crystal; symmetry; system; theory; result; measured
rock-salt GeS; -; -; LAK; formation enthalpy -0.09 eV/atom; GeS (orthorhombic, Pnma): formation enthalpy -69 kJ/mol
tetragonal HfZrGe₂Sb₂; P4mm; -; HISS; theoretical band gap E_g 0.00 eV; -
cubic Nb-Mo compound NbMo₃; Fm3̄m; -; PBEsol+SOC; "density of electronic states g(E) within roughly 0.2 eV on either side of the Fermi level 0.529 states/eV per atom; Fermi velocity averaged over the Fermi surface 6.820 10⁵ m/s"; -
Zr2CN; R-3m; -; DFT (PBEsol); "density of electronic states g(E) within roughly 0.2 eV on either side of the Fermi level 0.254 states/eV per atom; Fermi velocity averaged over the Fermi surface 8.208 10⁵ m/s; Hill-averaged shear modulus G_H 181.4 GPa; E_Hill 439.0 GPa; stiffness matrix element C11 490.5 GPa; stiffness matrix element C12 126.5 GPa"; -
monoclinic In₅GaN₂Bi₄; C2; -; HSE06 hybrid DFT; theoretical band gap E_g 0.00 eV; -
tetragonal Rh-Cu compound Rh₃Cu; P4/mmm; -; MS0; density of electronic states g(E) within roughly 0.2 eV on either side of the Fermi level 0.862 states/eV per atom; -
Zr2SnS2Se4; P3m1; +2.4% uniaxial strain along [11-20]; HSE06+D3(BJ); theoretical band gap E_g 0.83 eV; -
InN; F-43m; at 5 GPa; r²SCANh; volume 15.0 Å³/atom; InN (P63mc) at ambient pressure: volume 15.39 Å³/atom (diffraction)